First-principles data

MACE-MPA-0 (machine-learned potential) run on alpha-GeTe in R3m finished: cell volume per atom = 28.6 Å^3/atom [expt.: GeTe (Fm-3m): volume = 26.81 Å³/atom (diffraction)]
EAM (force field) run on Pt4Al in I4/m finished: cell volume per atom = 15.0 Å^3/atom
MACE-MPA-0 (machine-learned potential) run on IrCo2AgAl4 in C2/m, C2/m order finished: cell volume per atom = 13.3 Å^3/atom
HSE06 hybrid DFT run on Nb4Co3Ni3Cu2 in Pm, -0.8% biaxial strain in the (001) plane finished: cell volume per atom = 12.6 Å^3/atom
DFT-LDA run on RePt2SSe5 in P3m1 finished: cell volume per atom = 19.1 Å^3/atom
GGA-PBEsol run on Cd6TeSe5 in P1 finished: cell volume per atom = 25.8 Å^3/atom
r2SCAN meta-GGA run on CuGeP2 in Fdd2 finished: cell volume per atom = 18.6 Å^3/atom
PET-OMAD-S (machine-learned potential) run on Zr3GeO8 in I-42m, +0.8% uniaxial strain along [001] finished: cell volume per atom = 10.9 Å^3/atom [expt.: unstrained Zr3GeO8 (I-42m): volume = 10.91 Å³/atom (diffraction)]
GGA-PBEsol run on Ba2PtCu in P21/m finished: cell volume per atom = 29.1 Å^3/atom
GGA-PBEsol run on NbCu2CoAl2 in Pmma, uniaxial strain ε = +1% along [010] finished: cell volume per atom = 13.0 Å^3/atom
r2SCAN meta-GGA run on NaAuTe in P63/mmc finished: cell volume per atom = 26.7 Å^3/atom [expt.: volume = 25.54 Å³/atom (diffraction)]
r2SCAN meta-GGA run on W2CoIr in Pmma finished: cell volume per atom = 14.0 Å^3/atom